Computed values

SrCuSb [P63/mmc], +1% uniaxial strain along [0001]
functional: DFT (r2SCAN)
lattice parameter a: 4.506 Å
lattice constant c: 8.986 Å
crystal density: 5.736 g/cm^3
nearest-neighbor distance averaged over all atoms: 2.880 Å
minimum first-shell distance around Sb: 2.602 Å
distance from Sb to its farthest first-shell neighbor: 2.602 Å
experimental value: unstrained SrCuSb (P63/mmc): a = 4.527, c = 8.749 Å (295 K, powder XRD)

Zr3NbC4 [R-3m], +0.5% biaxial strain in the (0001) plane
functional: DFT-PBE
lattice parameter a: 3.303 Å
lattice constant c: 32.15 Å
crystal density: 6.801 g/cm^3
nearest-neighbor distance averaged over all atoms: 2.318 Å
minimum first-shell distance around Nb: 2.281 Å
distance from Nb to its farthest first-shell neighbor: 2.281 Å

AgTaO3 [R-3c], +4.5% uniaxial strain along [1-100]
functional: DFT-PBEsol
lattice parameter a: 5.659 Å
lattice constant c: 13.35 Å
crystal density: 9.295 g/cm^3
nearest-neighbor distance averaged over all atoms: 2.065 Å
minimum first-shell distance around Ag: 2.344 Å
distance from Ag to its farthest first-shell neighbor: 2.362 Å
experimental value: unstrained AgTaO3 (perovskite type): density = 9.244 g/cm³ (X-ray cell volume)

BaPt5 [P6/mmm], -1.5% biaxial strain in the (0001) plane
functional: DFT (r2SCAN)
lattice parameter a: 5.500 Å
lattice constant c: 4.367 Å
crystal density: 16.15 g/cm^3
nearest-neighbor distance averaged over all atoms: 2.779 Å
minimum first-shell distance around Pt: 2.700 Å
distance from Pt to its farthest first-shell neighbor: 2.750 Å
experimental value: unstrained BaPt5 (CaCu5 type, P6/mmm): a = 5.505, c = 4.342 Å (quenched high-temperature phase), density = 16.21 g/cm³ (X-ray density, X-ray powder diffraction)

ScPbPBr2 [P-6m2], at 1.5 GPa
functional: r2SCAN+rVV10
lattice parameter a: 4.205 Å
lattice constant c: 10.96 Å
crystal density: 4.380 g/cm^3
nearest-neighbor distance averaged over all atoms: 2.804 Å
minimum first-shell distance around P: 2.428 Å
distance from P to its farthest first-shell neighbor: 2.428 Å

wurtzite GaN [P63mc]
functional: DFT-PBEsol
lattice parameter a: 3.183 Å
lattice constant c: 5.186 Å
crystal density: 6.112 g/cm^3
nearest-neighbor distance averaged over all atoms: 1.946 Å
experimental value: a = 3.189, c = 5.186 Å (hexagonal), density = 6.15 g/cm³ (298 K)

LaTiSi2 [Pmn21]
functional: DFT-PBE
lattice parameter a: 3.771 Å
cell parameter along the b axis: 7.764 Å
lattice constant c: 5.423 Å
crystal density: 5.082 g/cm^3
nearest-neighbor distance averaged over all atoms: 2.636 Å
minimum first-shell distance around La: 2.984 Å

Mg4CePtAg2 [R-3m]
functional: DFT-PBEsol
lattice parameter a: 4.645 Å
lattice constant c: 26.26 Å
crystal density: 6.582 g/cm^3
nearest-neighbor distance averaged over all atoms: 2.732 Å
minimum first-shell distance around Pt: 2.552 Å
distance from Pt to its farthest first-shell neighbor: 2.787 Å

cubic perovskite KCdF3, at 6 GPa
functional: DFT (r2SCAN)
lattice parameter a: 4.276 Å
crystal density: 4.429 g/cm^3
nearest-neighbor distance averaged over all atoms: 2.315 Å
minimum first-shell distance around K: 3.024 Å
distance from K to its farthest first-shell neighbor: 3.024 Å
relative volume variation: -7.322 %

NbTi3Si4 [Pmmm], -1.5% biaxial strain in the (100) plane
functional: DFT-PBE
lattice parameter a: 3.638 Å
cell parameter along the b axis: 4.339 Å
lattice constant c: 7.468 Å
crystal density: 4.914 g/cm^3
nearest-neighbor distance averaged over all atoms: 2.598 Å
minimum first-shell distance around Si: 2.579 Å

AgFeGeO4 [P6222]
functional: PBE+U
lattice parameter a: 6.009 Å
lattice constant c: 11.38 Å

Y3Rh2Ni2Ge4 [Immm]
functional: DFT-PBE
lattice parameter a: 3.939 Å
cell parameter along the b axis: 4.156 Å
lattice constant c: 24.76 Å

cubic YSn3, -1.2% uniaxial strain along [111]
functional: DFT-PBEsol
lattice parameter a: 4.638 Å
crystal density: 7.407 g/cm^3
nearest-neighbor distance averaged over all atoms: 3.263 Å
minimum first-shell distance around Y: 3.263 Å
distance from Y to its farthest first-shell neighbor: 3.297 Å
mean strain normal to the load axis: 0.373 %
experimental value: unstrained YSn3 (Pm-3m): a = 4.667 Å (experimental value quoted from Kawashima et al.)

PF5 [P63/mmc]
functional: r2SCAN+D3(BJ)
remark: doubtful
lattice parameter a: 5.380 Å
experimental value: a = 5.563, c = 6.176 Å (hexagonal, frozen solid)

InGaAl2N4 [P3m1]
functional: DFT-PBEsol
lattice parameter a: 3.226 Å
lattice constant c: 10.55 Å
crystal density: 5.144 g/cm^3
nearest-neighbor distance averaged over all atoms: 1.932 Å

GeSiO4 [Cmmm], +2.4% uniaxial strain along [001]
functional: DFT-PBEsol
lattice parameter a: 6.002 Å
cell parameter along the b axis: 6.080 Å
lattice constant c: 2.846 Å
crystal density: 5.267 g/cm^3
nearest-neighbor distance averaged over all atoms: 1.809 Å
minimum first-shell distance around Ge: 1.875 Å